Simulation summary

Q: What does DFT-r2SCAN give for Co1 I3 Ir2 Te3 (No. 131)?
A: The formation energy from the elements is -0.21 eV atom⁻¹.

Task: estimate the DFT-r2SCAN result for gallium(III) nitride.
Answer: formation energy from the elements -0.65 eV atom⁻¹
Experiment gives GaN (P63mc) a formation enthalpy of -160 kJ/mol (298 K, thermochemical tables).

Q: What does r2SCAN+rVV10 give for CoAsS (P213)?
A: The formation energy from the elements is -0.51 eV atom⁻¹.

Q: What does DFT-r2SCAN give for C8 Ce3 N4 Zr9 (No. 25)?
A: The formation energy from the elements is -1.23 eV atom⁻¹.